Simulation summary

[DFT-PBE] MgCu2TiO4 in #12 (remark: doubtful): static dielectric constant = 59.3
[DFT-PBEsol] ilmenite-type MgGeO3 in R-3: static dielectric constant = 10.7 [observed: MgGeO3 (Pbca): static permittivity 6.8 (polycrystal, microwave dielectric measurement)]
[DFT-PBEsol] InAlP2 in #156: static dielectric constant = 11.8
[DFT-r2SCAN] GaAlN2 in #156: static dielectric constant = 8.9
[DFT-PBE] CdZrO3 in #155: static dielectric constant = 24.9
[DFT-PBE] TiO2 in #154: static dielectric constant = 8.5 [observed: TiO2 (tetragonal): static permittivity 100 (at 1 MHz)]
[DFT-PBE] Y2Sc3In3N8 in #25 (remark: doubtful): static dielectric constant = 62.8
[PBE+D3(BJ)] YLuCl6 in #5: static dielectric constant = 5.7